Simulation summary

Within SevenNet-l3i5 (machine-learned potential), NbRu2Al (Fm-3m) is found to have a cell volume per atom of 15.0 Å³/atom. In experiments on NbRu2Al (Fm-3m), the volume is 14.43 Å³/atom (diffraction).
Within DFT-PBEsol, La2BrCl5 (Pm) is found to have a cell volume per atom of 26.5 Å³/atom.
Within DFT-PBE, Hf4C3N (Pm-3m) is found to have a cell volume per atom of 12.3 Å³/atom.
Sb2SSeTe (R3m) was studied in DFT (LDA), where its cell volume per atom equals 26.5 Å³/atom.
β-yttrium disilicate was studied in optB88-vdW, where its cell volume per atom equals 13.2 Å³/atom. As measured, it has a volume of 12.91 Å³/atom (100 K, diffraction).
Cd2Zn2S3Se (Pmm2) was studied in Stillinger-Weber (force field), where its cell volume per atom equals 22.9 Å³/atom.
Rb4SeS (P4/mmm) was studied in PET-MAD-S 1.6+D3(BJ) (machine-learned potential), where its cell volume per atom equals 40.0 Å³/atom.
Within EAM (force field), L10 AuCu is found to have a cell volume per atom of 14.4 Å³/atom. As measured, AuCu (P4/mmm) has a volume of 14.39 Å³/atom (diffraction).
Sn2Si3CGe4 (Cm) was studied in GFN1-xTB (tight binding), where its cell volume per atom equals 21.3 Å³/atom.
Within DFT (LDA), AlIn3Sb4 (P-43m) is found to have a cell volume per atom of 31.8 Å³/atom.
Within DFT-PBEsol, Hf3ZrO8 (I-42m) is found to have a cell volume per atom of 10.9 Å³/atom.
Within MACE-MPA-0 (machine-learned potential), TiNiSi4 (R-3m) is found to have a cell volume per atom of 14.8 Å³/atom.